First-principles data

With r2SCAN, we obtain for CsTlF3 (Fm-3m) an atomic volume of 22 Å³/atom. With PBE, we obtain for Al₃Mo (#139) (+1.6% uniaxial strain along [110]) an atomic volume of 15 Å³/atom. As measured, unstrained Al3Mo (Cm) has a volume of 15.11 Å³/atom (diffraction). With r2SCAN, we obtain for Ta₂TiHfSi₈ (#6) (-3.6% biaxial strain in the (001) plane) an atomic volume of 14 Å³/atom. With vdW-DF, we obtain for Si-II an atomic volume of 16 Å³/atom. As measured, Si (Fd-3m) has a volume of 20.02 Å³/atom (300 K, diffraction). Calculations on Ge₃Si₇ (#8) (+1.2% uniaxial strain along [100]) with PBE yield an atomic volume of 22 Å³/atom. With PBEsol, we obtain for AuNi₄Co₂Fe (#25) an atomic volume of 11 Å³/atom. Calculations on cuprite-type Ag2O (Pn-3m) with PBE yield an atomic volume of 19 Å³/atom. In the lab, it shows a volume of 17.98 Å³/atom (diffraction). With RPBE+D3, we obtain for Cu₂TeSe (#187) (-1% biaxial strain in the (0001) plane) an atomic volume of 19 Å³/atom.